Simulation summary

Compound & Symmetry & System & Method & Remark & Result & measured \\
\hline
CsScCl$_{4}$ & No. 137 & -2% (001) biaxial strain & PBEsol & doubtful & electron effective mass 2.61 m_0 & - \\
Sc3In2N5 & Immm & - & PBEsol & - & mean atomic volume 11.7 Å³ per atom & - \\
Rb$_{2}$Mn$_{3}$ZrF$_{12}$ & No. 166 & - & r2SCAN & - & net magnetic moment μ 0.28 Bohr magnetons per atom & - \\
ordered HfS$_{0.5}$Se$_{1.5}$ & No. 156 & - & PBE+D3(BJ) & - & polycrystalline shear modulus in the Voigt-Reuss-Hill approximation 26.87 GPa; VRH-averaged elastic modulus E 64.83 GPa; elastic stiffness constant C$_{11}$ 124.0 GPa; elastic stiffness constant C$_{12}$ 23.68 GPa; elastic stiffness constant C$_{13}$ 8.66 GPa & - \\
ordered Mg$_{0.5}$Zn$_{0.5}$O & No. 166 & +2% (0001) biaxial strain & CHGNet 0.3.0 (machine-learned potential) & - & strain energy E$_{s}$ 6.687 meV atom⁻¹; mean in-plane stress σ$_{∥}$ (positive = tensile) 5.117 GPa & - \\
BAl$_{3}$N$_{4}$ & No. 8 & - & PBEsol & - & theoretical electronic band gap 3.35 eV & - \\
MnCoSn$_{2}$ & No. 225 & - & LAK & not the ground state & net magnetic moment μ 1.08 Bohr magnetons per atom & - \\
InGa$_{3}$TeSe$_{3}$ & No. 156 & applied [1-100]–[11-20] shear of +2.4% & r2SCAN+D3(BJ)-ATM & - & m$_{h}$* (harmonic average over directions) 0.266 m_0; strain energy E$_{s}$ 1.522 meV atom⁻¹; shear stress τ 0.744 GPa & - \\
NbZrTi$_{2}$O$_{8}$ & No. 119 & - & SevenNet-0 (machine-learned potential) & - & elastic stiffness constant C$_{44}$ 14.19 GPa & - \\
lead zirconate titanate 50/50 & No. 123 & optimization started from an orthorhombic Pmmm cell & HSE06 & - & theoretical electronic band gap 2.89 eV & - \\
TiTaNbC$_{3}$ & No. 107 & uniaxial strain ε = -1% along [110] & r2SCAN & - & N(E) within ~0.2 eV of E$_{F}$ 0.316 states/eV per atom; strain energy E$_{s}$ 2.268 meV atom⁻¹; σ$_{uniaxial}$ (tensile > 0) -6.515 GPa & - \\
Si$_{11}$C & No. 6 & -1% (001) biaxial strain & r2SCAN & - & unit-cell edge length a 6.390 Å; lattice constant b 3.683 Å; unit-cell edge length c 9.167 Å; mass per unit volume 2.470 g cm⁻³; average distance from each atom to its closest neighbor 2.190 Å; distance from silicon to the closest atom in its first coordination shell 1.940 Å & - \\
Ga$_{5}$AlN$_{6}$ & No. 8 & - & PET-OMAD-S (machine-learned potential) & - & mean atomic volume 11.2 Å³ per atom & - \\
Hg$_{3}$AsSe$_{4}$I & No. 186 & applied [1-100]–[11-20] shear of +3.38% & revPBE & - & theoretical electronic band gap 1.23 eV & Hg3AsSe4I (P63mc): optical gap 2.13 eV (taken as an indirect gap, at an unstated temperature, from a Tauc plot of absorption, on a single crystal) \\
α-quartz silicon(IV) oxide & - & - & non-SCC DFTB (tight binding) & - & structural energy difference relative to the C2/c form 1.21 meV atom⁻¹ & - \\
ilmenite-type ZnTiO3 & R-3 & - & PBE & - & m$_{h}$* (harmonic average over directions) 1.469 m_0 & - \\